Computed values

HSEsol run on PdCu4 (space group Immm) finished: computed band gap = 0.0 eV
DFT (PBEsol) run on VSe (vanadium(II) selenide) (space group P63/mmc), +1% biaxial strain in the (0001) plane (remark: not the ground state) finished: density of states within about 0.2 eV of the Fermi level = 0.881 states/eV per atom, mean Fermi velocity = 2.246 10⁵ m/s, spin polarisation near the Fermi level = 43.84 %, largest spin moment on one atom = 1.847 μB, energy relative to the unstrained cell = 0.577 meV/atom, mean in-plane stress, positive in tension = 0.931 GPa
GW (G0W0@r2SCAN) run on X2-scandium monosilicate (space group C2/c), +0.75% biaxial strain in the (001) plane finished: computed band gap = 7.1 eV
DFT-LDA run on rock-salt lithium chloride (space group Fm-3m) finished: volume = 15 Å³ per atom [observed: volume = 17.00 Å³/atom (diffraction)]